Computed values

AgZnAlTe3 (space group Cm); TM (remark: doubtful: it includes the strain energy of another functional's geometry); heat of formation -0.25 eV/atom
Ti2NbAlC2 (space group P3m1); PBEsol; heat of formation -0.80 eV/atom
Cd2Ge2AsP2Sb (space group C2); SG4; heat of formation 0.02 eV/atom
tetragonal Pt2Mo5Nb (space group P-4m2, tetragonal); BEEF-vdW; heat of formation -0.14 eV/atom
orthorhombic stannous selenide (space group Pnma, orthorhombic); rVV10; heat of formation -0.47 eV/atom [expt.: formation enthalpy -0.4315 eV/atom (298 K, Knudsen effusion mass spectrometry)]
orthorhombic ZnAu2Y2 (space group Cmmm, orthorhombic); HSE06; heat of formation -0.71 eV/atom
tetragonal Ag4Sr (space group I4/mmm, tetragonal); TM (remark: doubtful: it includes the strain energy of another functional's geometry); heat of formation -0.02 eV/atom
Ca4BiTeSBr (space group I-4m2); r2SCAN; heat of formation -1.83 eV/atom
YLiAu4 (space group R3m); SCAN (remark: doubtful: it includes the strain energy of another functional's geometry); heat of formation -0.74 eV/atom
rhombohedral Au4PtNi3 (space group R-3m, rhombohedral); RPA@PBEsol (remark: doubtful: it includes the strain energy of another functional's geometry); heat of formation 0.10 eV/atom
tetragonal ZnBa (space group P4/mmm, tetragonal); HSE06 (remark: doubtful: it includes the strain energy of another functional's geometry); heat of formation -0.14 eV/atom
rhombohedral Sc2MgSiO6 (space group R-3, rhombohedral); PBEsol; heat of formation -3.15 eV/atom
orthorhombic Bi4S4Br2ICl (space group Fmm2, orthorhombic); SCAN+rVV10; heat of formation -0.58 eV/atom
MoPt2-type Ni2V; PET-OMat-S (machine-learned potential); heat of formation -0.23 eV/atom
trigonal Mg2SrAsP (space group P-3m1, trigonal), 2/2 superlattice; PET-MAD-S 1.6 (machine-learned potential); heat of formation -1.16 eV/atom
orthorhombic Mg2SO (space group Cmmm, orthorhombic); r2SCAN+D3(BJ); heat of formation -2.21 eV/atom
Y2AsBi (space group P4/nmm); PET-MAD-S 1.6 (machine-learned potential); heat of formation -1.01 eV/atom
triclinic PN2F5 (space group P1, triclinic); SevenNet-l3i5+D3(BJ) (machine-learned potential) (remark: doubtful: it relaxed to a cell whose proportions differ from the given one's by over 8%); heat of formation -1.95 eV/atom
orthorhombic Ge4SSe2Te (space group Cmmm, orthorhombic); MS1 (remark: doubtful: it includes the strain energy of another functional's geometry); heat of formation -0.10 eV/atom
tetragonal barium triselenide (space group P-421m, tetragonal); r2SCAN; heat of formation -1.24 eV/atom
Nb4C3N (space group Fmm2); OFR2; heat of formation -0.59 eV/atom
orthorhombic PbZr4Ge (space group Imma, orthorhombic); PET-OMat-S (machine-learned potential); heat of formation -0.39 eV/atom
Fr2CuAgSO3 (space group Cm); PBEsol; heat of formation -0.70 eV/atom
tetragonal Ga2PdY3 (space group P4/mmm, tetragonal); PBEsol; heat of formation -0.72 eV/atom
orthorhombic Zn3SSeTe (space group Imm2, orthorhombic); PET-OMat-S (machine-learned potential); heat of formation -0.63 eV/atom
MgY2ScO (space group P4/mmm); HSE06; heat of formation -1.25 eV/atom
Mg2Zn2Se3Te (space group Pm); PET-OMAD-S (machine-learned potential); heat of formation -0.85 eV/atom
orthorhombic V2ScN3 (space group Immm, orthorhombic); PET-MAD-S 1.6 (machine-learned potential); heat of formation -1.50 eV/atom
orthorhombic TaLi3Se2Te2 (space group Cmm2, orthorhombic); PBEsol; heat of formation -0.79 eV/atom
tetragonal AuLa2LiO2Se2 (space group P-4m2, tetragonal); SevenNet-0 (machine-learned potential); heat of formation -2.18 eV/atom
cubic Cu3Mo (space group Fm-3m, cubic); LDA (remark: doubtful: it includes the strain energy of another functional's geometry); heat of formation 0.34 eV/atom
rhombohedral Al2Ga2P3Sb (space group R3m, rhombohedral); LDA; heat of formation -0.33 eV/atom